WMoTe4, two-dimensional crystal by HSE06@PBE → ionisation energy 4.9 eV
NiAs-type chromium antimonide, (0001)-layered antiferromagnetic order by SCAN (remark: doubtful: it includes the strain energy of another functional's geometry) → energy referenced to the state obtained from a ferromagnetic (FM) initial guess -104.0 meV per Cr atom
In3GaSe3S, two-dimensional crystal, in-plane strain: +1.5%, biaxial by PBEsol → E_vac − E_CBM 4.6 eV
CsCl-type CuZr by PBEsol → mean atomic volume 17 Å³ per atom
ZnCl2 (R-3m) by GW (G0W0@PBE) → calculated minimum vertical band gap 6.372 eV
Na2Se (P63/mmc) by SevenNet-0 (machine-learned potential) → mean atomic volume 23 Å³ per atom [experiment: Na2Se (Fm-3m): volume = 26.31 Å³/atom (diffraction)]
monoclinic Ir2PtCoSi4 (Pm, no. 6) by rSCAN → electronic density of states near the Fermi level (within about 0.2 eV) 0.215 states/eV per atom
tetragonal Ti2CuAl (P4/mmm, no. 123) by LDA → calculated electronic band gap 0.0 eV
tetragonal ZnCdGeO3 (P4mm, no. 99) by r²SCAN+rVV10 → mean atomic volume 14 Å³ per atom
Heusler MnPd2Ge (Fm-3m) by PBEsol → electronic density of states near the Fermi level (within about 0.2 eV) 0.497 states/eV per atom, mean magnitude of the group velocity on the Fermi surface 5.617 10⁵ m/s, spin polarization near the Fermi level -11.29 %, maximum site-projected spin moment 3.655 μB
rhombohedral MgZnO2 (R3m, no. 160), (0001) biaxial strain, ε∥ = +2.4%, ε⊥ = 0 by r2SCAN → calculated minimum vertical band gap 2.106 eV [experiment: MgZnO2 (alloy, P63mc): band gap = 4.5 eV (film)]
Sb2Se2Te, two-dimensional crystal by LDA (remark: doubtful) → ionisation energy 5.2 eV